## W [Im-3m], in tension along [111], other stresses relaxed
r2SCAN results
stiffness of the softest long-wavelength acoustic wave (at 22.5% tensile strain): 37.4 GPa

## Al monomer on Ag(111)
r²SCAN+rVV10 results
remark: this method missed its lab check on barriers
hopping diffusion barrier in the easiest direction: 0.065 eV

## gaseous Ni(OAc), name: (acetato)nickel
ωB97M-V without VV10//ωB97X-D3(BJ) results
remark: not checked against measurements
mean static electronic polarizability: 8.16 Å³

## amorphous GaZnO_x (Ga/Zn = 1/1), O atom (neighbours Ga at 1.83 Å (which has 3 O), Ga at 1.86 Å (4 O), Zn at 1.94 Å (4 O); 5.49 Å from the defect) at an O vacancy holding one H (charge 0; as H on metal; the missing O was bonded to 3 Ga; nearest metals Ga at 1.8 Å, Ga at 1.9 Å, Ga at 2.3 Å, Zn at 3.1 Å and Zn at 3.2 Å)
HSE06 on r²SCAN geometries results
remark: not checked against measurements; a learned potential made the glass; this form is never the stable one in HSE06
isotropic ¹⁷O hyperfine coupling: -40.1 MHz
principal ¹⁷O hyperfine value (smallest in size): -22.1 MHz
principal ¹⁷O hyperfine value (middle in size): -22.4 MHz
principal ¹⁷O hyperfine value (largest in size): -75.6 MHz

## YRh2Si2 [I4/mmm, No. 139]
RPBE results
lattice constant a: 4.0844 Å
lattice constant c: 10.0589 Å
measured: a = 4.018, c = 9.897 Å (powder, X-ray diffraction)

## the gas-phase dissociative electron attachment e⁻ + SnF(OH) → SnF⁻ + OH
CCSD(T)//ωB97X-D3(BJ) results
remark: not checked against measurements
thermochemical threshold energy at 0 K: 3.05 eV

## wurtzite gallium mononitride, Pt_i, N↑ − N↓ equivalent to 0 μB at q = +4 and 1 μB at q = +3
DD-r²SCAN results
remark: one charge is never the lowest (negative U); the carrier changes its orbital on the way; from an extrapolated curve; such barriers missed their lab check, and real ones can be far lower
classical capture barrier from the configuration-coordinate curves (electron capture at charge +4): 1.78 eV

## one Cl atom replacing one O atom in amorphous In-Ga-Zn oxide (In:Ga:Zn atomic ratio 2:2:1), Fermi energy set to the CBM, with respect to ½Cl2 and ½O2
HSE06 (relaxed in HSE06) results
remark: a learned potential made the glass; not checked against measurements; some of its traps are shallow in r2SCAN, and may ionise in a larger cell
standard deviation over sites of the formation energy (charge -1): 0.66 eV

## a-InGaZnO4 (cooling rate 270 K/ps), O atom (of a hydroxyl; neighbours Ga at 2.02 Å (which has 5 O), Zn at 2.07 Å (5 O), In at 2.23 Å (5 O); H at 0.974 Å; 0.97 Å from the defect) at interstitial H (charge +1; as a hydroxyl; nearest metals Zn at 2.6 Å, Ga at 2.7 Å, In at 2.7 Å, Zn at 2.7 Å and Zn at 2.8 Å)
r2SCAN results
remark: such values missed their lab check; a learned potential made the glass
quadrupole coupling C_Q of ¹⁷O: -6.04 MHz
field-gradient asymmetry η: 0.40

## tetragonal P42/nmc HfO2 (100) film sandwiched between Mo(110) electrodes under short-circuit conditions, 8 cation planes thick, clamped to the polar phase's lattice, pseudocubic indices, fourfold axis in the plane along the polar phase's long axis, bcc Mo strained to fit the film, abrupt single-domain model
LDA on r²SCAN+rVV10 geometries results
remark: the same calculation in HSE06 missed its lab check
electron barrier (mean of both interfaces): 1.11 eV
hole barrier (mean of both interfaces): 3.24 eV

## H-terminated Si(100)-(2×1) (one H per dimer atom), band of the symmetric Si-O stretch of O bonded to C and Si (mixed with the Si-C stretch of CH2 bonded to C and Si; one mode per cell) at the reacting site after the step Si-H* + Si(nPr)(OMe)3 → Si-Si(nPr)(OMe)2* + MeOH, A_cell = 1.2 nm²
r²SCAN+rVV10 results
remark: the product may have lower forms
harmonic wavenumber: 764 cm-1

## aqueous complexation reaction [FeCl(H2O)5]⁺ + Cl⁻ = [FeCl2(H2O)4]⁰ + H2O
ωB97M-V/SMD//B3LYP-D4 with no outer waters results
remark: this method missed its lab check; the method's mean absolute error on like measurements is 8.1 log units
log10 of the binding constant at 25 °C: 5.2
standard Gibbs energy of reaction at 25 °C: -29.7 kJ/mol

## the Σ75 (7-51)[11-2] symmetric tilt grain boundary in fcc Ir
PBEsol results
remark: the same calculation in r2SCAN missed its lab check
grain boundary energy: 1.886 J/m²

## dissociative (e,2e) ionization of gas-phase GaF(OH) to OH⁺ and neutral GaF
CCSD(T)//ωB97X-D3(BJ) results
remark: not checked against measurements
thermochemical threshold energy at 0 K: 14.83 eV

## the reaction CH3C(CH2)CH3* → CH3C(CH2)CH2* + H* on Ru(10-11)
optB88-vdW//rev-vdW-DF2 results
remark: not checked against measurements
reaction energy (each species adsorbed separately): -0.46 eV

## rutile-phase TiO2 containing 1 Er and 1 Ta in place of Ti atoms per 8 formula units, most stable arrangement identified, unstressed, Cm (No. 8), ideal rutile frame with a ≤ b, mechanically clamped monodomain at 0 K
LDA results
remark: the same calculation in r2SCAN+rVV10 missed its lab check; the cell is polar, so this may be a frozen ferroelectric's response; undoped rutile TiO2 comes out much too soft
permittivity between fields of ±1 MV/cm (along b): 116
polarization induced by 1 MV/cm (along b, in the stiffer sense): 9.72 μC/cm²
energy density stored at 1 MV/cm (along b, in the stiffer sense): 4.58 J/cm³
polarization induced by 1 MV/cm (along b, in the softer sense): 10.65 μC/cm²
energy density stored at 1 MV/cm (along b, in the softer sense): 5.27 J/cm³

## a 6-atom Rh cluster on α-cristobalite SiO2(101) with 4.9 F per nm², lowest heaped or upright form
r²SCAN+rVV10 results
shortest Rh-Rh distance within the cluster: 2.43 Å
shortest distance to a surface O atom: 2.16 Å
net Bader charge on the cluster: 0.27 e
net Hirshfeld spin moment on the cluster: 7.9 μB
adhesion energy against the free cluster frozen in this shape (positive if bound): 1.60 eV

## the aqueous cleavage of the Si-Ge bond of Si(GeH3)(OH)2-GeH3 (a cluster model of SiGe) by HF2⁻, no further explicit waters, etchant at 1 mol/L, associative path
ωB97M-V/SMD//B3LYP-D4 results
remark: this method missed its lab check; the change with temperature is unreliable; with so few waters the separated reactants lie too high, so the etchant seems too reactive; ωB97M-V's barriers for Ge and SiGe are far above those from measured etch rates
Gibbs energy barrier at 80 °C (largest rise from the reactants or any minimum reached first): 39.3 kJ/mol
log10 of the Eyring rate per bond in s⁻¹ (80 °C, 1 mol/L of etchant): 7.1

## bixbyite indium sesquioxide, V_O, charge +1, spin 1/2, about C1 symmetry, nucleus: In with 5 O at 2.07 to 2.20 Å, 3.56 Å from the atom with the most spin
r²SCAN on HSE06 geometries results
remark: probably depends on the cell's size; the isotropic part lacks core polarization
isotropic ¹¹⁵In hyperfine coupling a: 458 MHz
axial ¹¹⁵In hyperfine coupling b (A∥ = a + 2b): 5.49 MHz

## 4H-SiC [P63mc], P on Si's site next to interstitial C, 4H polytype, charge +1, spin 1, on the hexagonal site of Si, about Cs symmetry, nucleus: Si with 4 C at 1.82 to 1.90 Å, 2.56 Å from the atom with the most spin
r²SCAN on HSE06 geometries results
net spin on the atom (in its Voronoi cell): 0.031 electrons

## a-InGaZnO (In:Ga:Zn = 1:1:4), Zn atom (bonded to 4 O; 3.47 Å from the defect) at interstitial H (charge +1; as a hydroxyl; nearest metals Zn at 2.3 Å, Zn at 2.4 Å, Zn at 2.4 Å, Zn at 2.6 Å and Zn at 2.7 Å)
HSE06 on r²SCAN geometries results
remark: such values missed their lab check; a learned potential made the glass; includes a lasting rearrangement of the glass
quadrupole coupling C_Q of ⁶⁷Zn: -10.6 MHz

## In–Pb pair (neutral atoms, isolated), lowest electronic state found, head-on collision, vs. center-of-mass energy
scalar-relativistic PBE0 results
remark: not checked against measurements
distance of closest approach (at 300 eV): 1.034 Å
distance of closest approach (at 1000 eV): 0.773 Å
distance of closest approach (at 3000 eV): 0.568 Å

## the gas-phase dissociative electron attachment e⁻ + Ru(OAc)3 → Ru(OAc)2⁻ + OAc
r²SCAN-D4//ωB97X-D3(BJ) results
remark: not checked against measurements
thermochemical threshold energy at 0 K: 2.28 eV

## free-standing ZrO2 slab (parent phase: polar orthorhombic Pca21, orientation: (111), cation layers: 3), polarization along c, per 46 Å² cell: 4 H2O on each side, 1 H⁺ removed from the positive side and added to the negative side
r²SCAN+rVV10 results
remark: not checked against measurements
surface energy (mean of both faces, relative to the crystal and free H2O at 0 K): -0.31 J/m²
energy relative to the bulk monoclinic (P21/c) phase and free H2O at 0 K: -111.3 meV per cation
energy of the crystal that it was cut from relative to the bulk monoclinic (P21/c) phase: 34.8 meV per cation
energy change from the bare film (per cell, taking up H2O, negative if favorable): -10.443 eV

## NiCl2(10-14) surface, reaction Ni(NMe2)2* → Ni vacancy + Ni(NMe2)2(g) at a top Ni atom (originally bonded to 5 Cl), A = 1.44 nm² per surface cell
RPBE//r²SCAN+rVV10 results
remark: not checked against measurements; its electronic state is in doubt
desorption energy of the etch product: 0.58 eV

## gas-phase reaction between RhCl(PF3)2 and CH3 yielding Rh(PF3)2 and CH3Cl by abstraction
PW6B95-D3(BJ)//ωB97X-D3(BJ) results
remark: the same calculation in ωB97M-V missed its lab check on transition metals' reaction enthalpies
reaction enthalpy at 298 K: -4.2 kJ/mol

## Cu(PF3)(g) dissociating to Cu(g) and PF3(g)
B2GP-PLYP-D3(BJ)//ωB97X-D3(BJ) results
remark: not checked against measurements
bond dissociation energy at 0 K: 0.34 eV

## HF* → F* + H* on C-precovered Mo(110) (11.6 C/nm²), lateral cell area: 1.12 nm²
harmonic transition-state theory on optB88-vdW//rev-vdW-DF2 results
remark: the same calculation in rev-vdW-DF2 missed its lab check on clean surfaces' barriers; the layer has a lower arrangement that the search missed; the surface itself rearranges; counts from the reactant's rearranged layer; the search may have missed a lower arrangement of the layer; may include a further rebuilding of the surface; any barrier to entering the layer is left out
log10 of the reaction probability per collision from the gas (300 °C, if the layer doesn't block it): -0.6

## a-InGaZnO (In:Ga:Zn = 2:1:3), Zn atom (neighbours O at 1.93, 1.93, 1.97 and 2.00 Å; nearest metal Zn at 2.82 Å; 3.79 Å from the defect) at interstitial H (charge +1; as a hydroxyl; nearest metals Zn at 2.3 Å, Zn at 2.4 Å, Ga at 2.5 Å, In at 2.9 Å and In at 2.9 Å)
r2SCAN results
remark: not checked against measurements; a learned potential made the glass; without the cell's charged background, about 0.2 eV higher per unit of positive charge; with the core hole its sign may differ
initial-state Zn 1s binding-energy shift (relative to its element's mean in the defect-free film): -0.04 eV
initial-state Zn 1s binding-energy shift (relative to the same atom without the defect): -0.24 eV

## bare W(110) against amorphous Si3N4 having 4.3 NH2 and 4.3 NH sites per nm², initial uptake of W(CO)6 with no inhibitor, precursor pressure at the surface 10 Pa
transition-state theory on r²SCAN+rVV10 (no better than guessing on published processes) results
remark: this method missed its lab check on sticking probabilities; first steps on ideal surfaces, not a film's selectivity; one patch of a glass that a learned potential made; the slab has a lower form; this approach missed its lab check on selectivity; uptake on W(110) may be too high
log10 of the uptake rate on W(110) over that on Si3N4 (150 °C): 14.0
log10 of the uptake rate on W(110) over that on Si3N4 (250 °C): 12.2
log10 of the uptake rate on W(110) over that on Si3N4 (350 °C): 11.0

## Ti(OEt)4 adsorbed on bare Cu(111), coverage 0.67 per nm², intact
vdW-DF2 results
remark: the same calculation in r2SCAN+rVV10 missed its lab check; counts from the monomer, though the vapour can be largely dimers
adsorption energy (negative if bound): -0.90 eV

## the reaction SiO* → O* + Si* on Si-terminated IrSi(011) (axes b < a < c)
optB88-vdW//rev-vdW-DF2 results
remark: the same calculation in rev-vdW-DF2 missed its lab check
activation barrier from the adsorbed reactant: 1.73 eV
energy of the transition state relative to the gas-phase reactant: -1.42 eV